Calculations on monoclinic PbSi2C2Sn in Cm with PBEsol yield a volume per atom of 18 A^3/atom.

Calculations on cubic Al3InAs4 in P-43m with GFN1-xTB (tight binding) yield a volume per atom of 23 A^3/atom.

Calculations on orthorhombic IrNiCoSi6 in Imm2 with r2SCAN+rVV10 yield a volume per atom of 13 A^3/atom.

With rVV10, we obtain for 1T-hafnium(IV) sulfide in P-3m1 a volume per atom of 23 A^3/atom.

With PBE, we obtain for tetragonal germanium in I41/amd a volume per atom of 24 A^3/atom. As measured, Ge (Fd-3m) has a volume of 22.63 Å³/atom (diffraction).

With r²SCAN, we obtain for ZnCd3Te4 in Pm-3m a volume per atom of 27 A^3/atom.

With PBE+D3(BJ), we obtain for monoclinic InSb3SeTe5 in Pm a volume per atom of 30 A^3/atom.

With WC, we obtain for wurtzite gallium mononitride a volume per atom of 12 A^3/atom. Experimentally, it has a volume of 11.52 Å³/atom (diffraction).

With PBE, we obtain for tetragonal NiFe2NO in I4mm a volume per atom of 10 A^3/atom.

With PBEsol, we obtain for orthorhombic palladium in Cmcm a volume per atom of 15 A^3/atom. In the lab, Pd (Fm-3m) shows a volume of 14.75 Å³/atom (diffraction).

With PBEsol, we obtain for monoclinic GaInPAs in Cm a volume per atom of 24 A^3/atom.

With PBEsol, we obtain for orthorhombic TiAg2BaSe4 in I222 a volume per atom of 26 A^3/atom.

Calculations on InGaS2 in R3m with PBE+D3(BJ) yield a volume per atom of 24 A^3/atom.

Calculations on orthorhombic Pd3RbKTe4 in Fdd2 with MACE-MPA-0 (machine-learned potential) yield a volume per atom of 31 A^3/atom.

With PBE, we obtain for orthorhombic ZrGe2O6 in C222 a volume per atom of 20 A^3/atom.

Calculations on tetragonal Sn2GeN4 in I-42d with MACE-MPA-0 (machine-learned potential) yield a volume per atom of 14 A^3/atom.

With MS2, we obtain for cubic CuZnY2 in Fm-3m a volume per atom of 21 A^3/atom.

With r²SCAN, we obtain for low cristobalite (silicon(IV) oxide) a volume per atom of 14 A^3/atom. Measurements on it find a volume of 14.40 Å³/atom (338 K, diffraction).

Calculations on A15 Nb3Si in Pm-3n with PET-OMat-S (machine-learned potential) yield a volume per atom of 17 A^3/atom. In experiments on Nb3Si (Pm-3m), the volume is 18.79 Å³/atom (diffraction).

With PET-MAD-S 1.6 (machine-learned potential), we obtain for trigonal Al3NbTi2 in P-3m1 a volume per atom of 16 A^3/atom.

Calculations on orthorhombic Zn3SSe2 in Cmc21 with PET-OMAD-S+D3(BJ) (machine-learned potential) yield a volume per atom of 21 A^3/atom.

With vdW-DF-cx, we obtain for cubic silver monobromide in F-43m a volume per atom of 30 A^3/atom. In the lab, AgBr (Fm-3m) shows a volume of 24.04 Å³/atom (diffraction).

Calculations on rhombohedral Nb4Li3KO12 in R3 with PBEsol yield a volume per atom of 11 A^3/atom.

With PBE, we obtain for rocksalt scandium(III) nitride a volume per atom of 11 A^3/atom. In the lab, it shows a volume of 11.46 Å³/atom (diffraction).

With PET-MAD-S 1.6 (machine-learned potential), we obtain for monoclinic Al3GaAs4 in Pm a volume per atom of 23 A^3/atom.

Calculations on Mg5CdO6 in C2/m with MACE-MPA-0 (machine-learned potential) yield a volume per atom of 10 A^3/atom.

With SevenNet-l3i5 (machine-learned potential), we obtain for hexagonal IrMn3 in P63/mmc a volume per atom of 12 A^3/atom.

Calculations on cubic MoFe in Pm-3m with SevenNet-0 (machine-learned potential) yield a volume per atom of 13 A^3/atom.

With PBE, we obtain for tetragonal Cd2SnTe3 in I4/mmm a volume per atom of 30 A^3/atom.

Calculations on Li2NbOsO6 in R-3 with SevenNet-0 (machine-learned potential) yield a volume per atom of 11 A^3/atom.

With PBEsol, we obtain for orthorhombic Na3PN2O6 in Imm2 a volume per atom of 14 A^3/atom.

Calculations on CdHgSSe in R3m with PET-OMat-S (machine-learned potential) yield a volume per atom of 28 A^3/atom.